Calculated properties

## orthorhombic KVMoO6 (space group #62)
HSE06 results
cell volume per atom: 14.6 Å³/atom

## orthorhombic ZrMnB4 (space group #55)
revTPSS results
cell volume per atom: 8.7 Å³/atom

## cubic HoCu3Fe4O12 (space group #204)
r2SCAN results
cell volume per atom: 9.6 Å³/atom
lab value: volume 9.78 Å³/atom (300 K, diffraction)

## orthorhombic YInS3 (space group #19)
HSEsol results
cell volume per atom: 21.4 Å³/atom